DFT (r2SCAN) predicts that neutral boron at an interstitial site (B(i)) in Sr5Al5Sn (P-6m2) (44-atom cell) has a largest displacement magnitude among host-lattice atoms of 0.781 Å.

DFT (r2SCAN) gives a neutral O interstitial in PtZn3 (Pm-3m) (32-atom cell, Pt-rich) (remark: doubtful) a formation energy E_f of -1.7 eV.

DFT (r2SCAN) predicts that copper substituting for ruthenium (Cu(Ru)) in RuRh2Pd (P4/mmm) (1 in 8) has a DOS near E_F (about ±0.4 eV) of 1.161 states/eV per atom.

GAM predicts that a neutral vacant rubidium site (Va(Rb)) (site 1 of 3) in Rb3BiF6 (R3) (30-atom cell, from the pure elements) (remark: doubtful: it includes the strain energy of another functional's geometry) has a formation energy E_f of 4.6 eV.

MS2 predicts that Al substituting for Cd (site 4 of 5) in Cd5S2Se3 (Cm) (1 in 15) (remark: doubtful: the moment doesn't fit the electron count, so bands are partly filled on this k-mesh) has a theoretical widest band gap in the vicinity of the Fermi level of 0.723 eV and a theoretical energy gap between occupied and unoccupied states of 0.000 eV.

DFT (r2SCAN) gives iodine substituting for tellurium (I(Te)) (site 4 of 7) in Cd2Hg4ZnTe7 (Cm) (1 in 21) a lattice parameter a of 8.031 Å, a b of 4.635 Å, a c-axis lattice parameter of 26.40 Å, a mean dopant–neighbour distance over the 4 closest atoms of 3.070 Å and a change in average atomic volume of 1.456 %.

hybrid DFT (HSE06) predicts that CaSc2O4 (Cmcm) has an atomic volume of 12 Å³/atom. When CaSc2O4 (Pnma) is measured, the volume is 12.20 Å³/atom (diffraction).

r²SCAN+D3(BJ) predicts that a sheet of CuB2C8N8 (C2/m) (1 layer) has an E_vac − E_VBM of 9.0 eV.

DFT-PBEsol gives Ni3Al (Pmmn) an E_f of -0.4 eV/atom. Experimentally, Ni3Al (Pm-3m) has a formation enthalpy of -153 kJ/mol (298 K, Knudsen effusion mass spectrometry).

DFT (r2SCAN) gives a neutral vacant selenium site (Va(Se)) (site 2 of 3) in La3PSe2 (C2/m) (36-atom cell) a DOS near E_F (about ±0.4 eV) of 0.491 states/eV per atom.

DSH predicts that a neutral vacant gallium site (Va(Ga)) (5-fold site) in Sc3In3Ga2N8 (Cm) (48-atom cell) (remark: doubtful: the moment doesn't fit the electron count, so bands are partly filled on this k-mesh) has a theoretical widest band gap in the vicinity of the Fermi level of 1.829 eV, a theoretical energy gap between occupied and unoccupied states of 0.000 eV, a total spin magnetic moment of the cell of 2.5 μ_B and a largest local magnetic moment (spin contribution) of 0.457 μ_B.

PET-OMat-S (machine-learned potential) gives the (100) surface of CsAlCl4 (Pnma) (17.5 Å film) a specific surface energy of 0.1 J/m^2.

r²SCAN+D3(BJ)-ATM predicts that a neutral H interstitial in HfZrAs2S2 (C2) (30-atom cell, from the pure elements) (remark: doubtful: it includes the strain energy of another functional's geometry) has a formation energy E_f of 0.6 eV.

optPBE-vdW predicts that Cu10In5B5Se18Br2 (P1) (far pair) (remark: doubtful: it includes the strain energy of another functional's geometry) has a pairwise interaction energy ΔE_int (positive = repulsive) of -0.941 eV.

DFT-PBEsol predicts that Ba2Zn2O2SeTe (P3m1) has a conduction-band effective mass of 0.21 m0.

PBEsol+D3 gives Zn2SnGeAs4 (I-4) an energy of mixing ΔE_mix (reference states: ZnSnAs2 and ZnGeAs2, both in space group I-42d) of 4.972 meV per atom.